Simulation summary

NbSi23O48 (P1) by r2SCAN meta-GGA -> formation energy -2.98 eV per atom
weberite (Na$_{2}$MgAlF$_{7}$) by r2SCAN+rVV10 -> formation energy -3.61 eV per atom
scandium oxide Sc$_{6}$O (P$\bar{3}$1m, No. 162) by DFT (PBEsol) -> formation energy -0.88 eV per atom
Be$_{15}$CdSi$_{16}$As$_{32}$ (I$\bar{4}$, No. 82) by r2SCANh -> formation energy -0.30 eV per atom
Hf2ZrGeO8 (I-42m) by HSE06 hybrid DFT -> formation energy -3.14 eV per atom
gadolinium nickel telluride Gd$_{6}$NiTe$_{2}$ (P$\bar{6}$2m, No. 189) by r2SCAN meta-GGA -> formation energy -0.79 eV per atom
niobium vanadium oxide Nb$_{3}$VO$_{8}$ (Cmmm, No. 65) by r2SCAN+U -> formation energy -2.87 eV per atom
Li2CuZn2 (R-3m) by r2SCAN meta-GGA -> formation energy -0.17 eV per atom
sodium nickel hydride Na$_{2}$NiH$_{4}$ (I4/mmm, No. 139) by r2SCAN meta-GGA -> formation energy -0.25 eV per atom
Cu2O (Pn-3m) by r2SCAN+U -> formation energy -0.57 eV per atom [observed: formation enthalpy -166.7 kJ/mol (cubic, 298 K)]
AgCuSiTe$_{3}$ (P2$_{1}$/m, No. 11) by r2SCAN+rVV10 -> formation energy 0.06 eV per atom
CoSb$_{3}$ skutterudite by r2SCAN+rVV10 -> formation energy -0.14 eV per atom [observed: formation enthalpy -66 kJ/mol (298 K, thermochemical tables)]
NbPSe (Immm, No. 71) by r2SCAN meta-GGA -> formation energy -0.83 eV per atom
NaAsS$_{2}$ (P2$_{1}$/c, No. 14) by r2SCAN+rVV10 -> formation energy -0.72 eV per atom
LaMnNi$_{4}$ intermetallic (P$\bar{6}$m2, No. 187) by r2SCAN meta-GGA -> formation energy -0.23 eV per atom [observed: LaMnNi4 (P6/mmm): formation enthalpy -133.9 kJ/mol (298 K)]
strontium rhodium germanide Sr$_{2}$Rh$_{3}$Ge$_{5}$ (Ibam, No. 72) by r2SCAN meta-GGA -> formation energy -0.68 eV per atom
chromium boride CrB$_{2}$ (R$\bar{3}$m, No. 166) by r2SCAN meta-GGA -> formation energy -0.34 eV per atom [observed: CrB2 (hexagonal, P6/mmm): formation enthalpy -0.4484 eV/atom]
cerium plutonium oxide Ce$_{3}$PuO$_{8}$ (Cmmm, No. 65) by r2SCAN meta-GGA -> formation energy -3.68 eV per atom
BePo (R3m, No. 160), non-spin-polarized by r2SCAN meta-GGA -> formation energy -0.10 eV per atom
actinium sulfide AcS (Fm$\bar{3}$m, No. 225) by r2SCAN meta-GGA -> formation energy -2.30 eV per atom
tetragonal PbTiO3 (P4mm) by r2SCAN meta-GGA -> formation energy -2.54 eV per atom [observed: formation enthalpy -1145.2 kJ/mol, or -2.3738 eV/atom (tetragonal, 298 K)]
copper iron oxide Cu$_{2}$FeO$_{4}$ (Imma, No. 74) by r2SCAN+U+rVV10 -> formation energy -0.97 eV per atom
Te$_{3}$SeO$_{8}$ (P$\bar{1}$, No. 2) by HSE06+D3 -> formation energy -0.92 eV per atom
Tm$_{4}$N$_{3}$Se (R$\bar{3}$m, No. 166) by HSE06 hybrid DFT -> formation energy -1.88 eV per atom